ordered Mg₀.₈Zn₀.₂O (space group Immm, #71), -3% (010) biaxial strain by DD-PBE0 -> calculated band gap 6.8 eV
BiLi₂SbTe₄ (space group P2/m, #10) by r²SCAN+D3(BJ) -> hole mass (harmonic mean over directions) 0.715 m_e
AgHg₂LuS₂Se₂ (space group Cm, #8) by MS0 (remark: doubtful: the gap is so narrow that the bands may be inverted) -> hole mass (harmonic mean over directions) 0.902 m_e
Ag₂O₅Sc₂Se₂Sr₃ (space group I4/mmm, #139) by HSE -> calculated smallest direct gap 2.316 eV [measured: band gap = 2.4 eV (polycrystal, 295 K, diffuse reflectance)]
GeRu₃Si₂Ti₃ (space group P-62m, #189) by PET-OMat-S (machine-learned potential) -> shear modulus (Hill average) 72.59 GPa, Young's modulus (Hill average) 193.0 GPa, elastic constant C11 298.7 GPa, elastic constant C12 123.2 GPa, elastic constant C13 162.4 GPa, elastic constant C33 212.3 GPa
Al₂GaIn₅N₈ (space group Cm, #8) by HISS -> calculated band gap 2.2 eV
Ba3CaMg2 (space group P4/mmm) by vdW-DF3-opt1 -> density of states within about 0.2 eV of the Fermi level 1.126 states/eV per atom
Fe₇Pt (space group Im-3m, #229), at the lattice parameters of Fe₇Ni by WC -> calculated band gap 0.0 eV
S₂Se₄TiZr₂ (space group C2/m, #12) by rev-vdW-DF2 -> volume 23 Å³/atom
cupric oxide (space group P4₂/mmc, #131), (100) biaxial strain, ε_∥ = +4.5%, ε_⊥ = 0 by LDA (VWN) -> density of states within about 0.2 eV of the Fermi level 0.585 states/eV per atom, mean Fermi velocity 2.796 10⁵ m/s
hafnium monosulfide (space group P6₃/mmc, #194) by AM05+SOC -> volume 16 Å³/atom
GaMgNi₂ (space group P4/mmm, #123) by HSE -> volume 13 Å³/atom
CuGaMg₂S₄ (space group I-42m, #121) by BEEF-vdW -> electron effective mass 0.23 m_e
AlBeInS₂Se₂ (space group C2, #5) by LDA -> volume 21 Å³/atom
SnPbTe2 (space group R-3m) by r²SCAN -> density 7.178 g/cm³, mean distance to the nearest neighbour 3.210 Å, lattice constant a 4.562 Å, lattice constant c 22.38 Å, mean distance from the Sn site to its 6 nearest neighbours 3.193 Å
barium oxide (space group P6₃/m, #176) by r²SCAN (remark: without LO-TO splitting) -> highest zone-center phonon 406 cm-1 [measured: BaO (Fm-3m): highest zone-centre phonon = 146 cm⁻¹ (infrared TO mode)]
Co2Pt8ZnCd (space group I4/mmm), at 5 GPa by HSE -> volume 15 Å³/atom
LaCoRh (space group Imma) by r²SCAN (remark: not the ground state) -> magnetic moment 0.5 μB/atom
K2NaIBr2 (space group Immm) by vdW-DF -> hole mass (harmonic mean over directions) 1.415 m_e, shear modulus (Hill average) 8.91 GPa, Young's modulus (Hill average) 22.75 GPa, highest zone-centre vibration of the computed cell 145.3 cm⁻¹, energy of mixing from K2NaI3 and K2NaBr3 in the Immm structure 7.146 meV/atom, Poisson's ratio (Hill average) 0.277
ClInS (space group R3m, #160) by rev-vdW-DF2 -> calculated smallest direct gap 1.776 eV
BaCd₂S₃ (space group Immm, #71), at the lattice parameters of BaSr₂S₃ by GGA-PBEsol -> lowest optical phonon at the zone centre (negative if imaginary) -158.3 cm⁻¹
Co₂FeNPt (space group P4/mmm, #123) by TM -> formation energy -0.1 eV/atom
MoRu (space group Pm-3m, #221) by LDA (remark: doubtful) -> magnetic moment 0.0 μB/atom
ceria (CeO2) (space group Fm-3m) by r²SCAN -> lattice constant a 5.435 Å, density 7.121 g/cm³, mean distance to the nearest neighbour 2.353 Å, shortest distance from Ce to its first shell of neighbours 2.353 Å, longest distance from Ce to its first shell of neighbours 2.353 Å [measured: a = 5.411 Å (fluorite, powder, after six TPR/OSC redox cycles, XRD), density = 7.22 g/cm³]
c-boron nitride, +2.4% (110) biaxial strain by PET-MAD-S 1.6 (machine-learned potential) -> volume 6 Å³/atom [measured: unstrained BN (F-43m): volume = 5.91 Å³/atom (diffraction)]
LaCuS2 (space group P3m1), at 1 GPa by r²SCAN -> lowest optical phonon at the zone centre (negative if imaginary) 58.85 cm⁻¹, mean electronic relative permittivity 7.639, long-wavelength refractive index (mean over directions) 2.764, birefringence (extraordinary less ordinary index) -0.009
La4Ag2O (space group I4/mmm) by optB86b-vdW+U -> volume 27 Å³/atom
Sr3VPO8 (space group R3m) by r²SCAN -> formation energy -3.1 eV/atom
C₂S₂ScY₃ (space group P3m1, #156) by GGA-PBEsol -> elastic constant C33 244.7 GPa, elastic constant C44 80.26 GPa, Poisson's ratio (Hill average) 0.223, longitudinal speed of sound in a polycrystal 6.874 km/s, transverse speed of sound in a polycrystal 4.103 km/s, elastic Debye temperature 519.2 K
N2Se3O (space group Cc) by LDA (remark: doubtful) -> electron effective mass 2.79 m_e
AuHfNb₂ (space group P4/mmm, #123) by HISS (remark: without LO-TO splitting) -> highest zone-center phonon 171 cm-1
AlBGa₂Sb₄ (space group P-42m, #111) by HSE -> electron effective mass 0.19 m_e